2H-Si, -3% (10-10) biaxial strain; GFN1-xTB (tight binding) (remark: doubtful: the gap is so narrow that the bands may be crossed or inverted); calculated minimum direct energy gap 0.374 eV [experiment: unstrained Si (phase not stated): smallest direct gap = 3.4 eV (4 K)]
Pb2 Se2 Sn1 Te1 (P-3m1, trigonal); TM (remark: doubtful: the gap is so narrow that the bands may be crossed or inverted); calculated minimum direct energy gap 0.151 eV
Cl2 F4 K2 Pt1 (I4/mmm, tetragonal); HSE06 hybrid DFT; calculated minimum direct energy gap 3.449 eV
Hg1 Se1 Te2 Zn2 (Imm2, orthorhombic), ε = +1% along [010], all other strain components zero; r2SCAN meta-GGA; calculated minimum direct energy gap 0.572 eV
zincblende BeO, (110) plane strained biaxially by +2%, remaining dimensions unchanged; DD-RSH-CAM; calculated minimum direct energy gap 11.07 eV [experiment: unstrained BeO (wurtzite, P63mc): band gap = 10.63 eV (77 K, direct)]
S1 Se3 Sn1 Zr1 (P3m1, trigonal), at 2 gigapascals; DFT-LDA; calculated minimum direct energy gap 0.834 eV
As2 B3 Bi1 (P3m1, trigonal); HSE06 hybrid DFT; calculated minimum direct energy gap 1.432 eV
Ga1 N3 Sc2 (Immm, orthorhombic), +2.4% (001) biaxial strain; rev-vdW-DF2; calculated minimum direct energy gap 1.780 eV
BaS2 (I4/mcm), on the lattice of SrS2; HSE06 hybrid DFT; calculated minimum direct energy gap 2.659 eV
Na2Sb2STe2Se (P1); HSE06 hybrid DFT; calculated minimum direct energy gap 0.930 eV; direction-averaged hole mass mh (harmonic mean) 0.243 m₀
chalcopyrite ZnSnP2, +1% (001) biaxial strain; HSE06 hybrid DFT; calculated minimum direct energy gap 1.661 eV [experiment: unstrained ZnSnP2 (I-42d): band gap = 1.66 eV (298 K, direct)]
Ga3 In1 P4 (P-43m, cubic), same cell size and shape as InGa3As4; WC; calculated minimum direct energy gap 0.456 eV
delafossite AgAlO2 (R-3m, rhombohedral), at 3 gigapascals; vdW-DF; calculated minimum direct energy gap 2.660 eV
HgHfCl6 (R-3); HSE06 hybrid DFT; calculated minimum direct energy gap 3.448 eV
Cs1 Hg2 Li2 Rb1 Se4 (Cmm2, orthorhombic); GW (G₀W₀@PBEsol); calculated minimum direct energy gap 3.276 eV
Ge1 O3 Zn1 (C2/m, monoclinic), same cell size and shape as ZnSnO3; r2SCAN meta-GGA; calculated minimum direct energy gap 1.404 eV
Rb1 Te2 Y1 (R-3m, rhombohedral), same cell size and shape as RbScTe2; HSE06 hybrid DFT; calculated minimum direct energy gap 2.565 eV
Mg1 Pb3 S2 Se2 (R3m, rhombohedral); revM11; calculated minimum direct energy gap 5.896 eV
Cd3 Mg1 Se1 Te3 (R3m, rhombohedral); DFT (PBEsol); calculated minimum direct energy gap 0.774 eV
Mg2ZrO4 (C2/m); QSGW; calculated minimum direct energy gap 7.408 eV
Cd4SeTe3 (Pm), -0.5% biaxial strain in the (001) plane; GLLB-SC; calculated minimum direct energy gap 1.078 eV
Al3 In1 Sb4 (Amm2, orthorhombic); vdW-DF-cx; calculated minimum direct energy gap 0.810 eV
Mg1 O4 Zn3 (P-43m, cubic); HSE06 hybrid DFT; calculated minimum direct energy gap 3.039 eV [experiment: Mg1 O4 Zn3 (alloy, P63mc): band gap = 3.83 eV (film, optical absorption)]
SnNb2O6 (C2/c), -1.5% biaxial strain in the (001) plane; TASK; calculated minimum direct energy gap 2.351 eV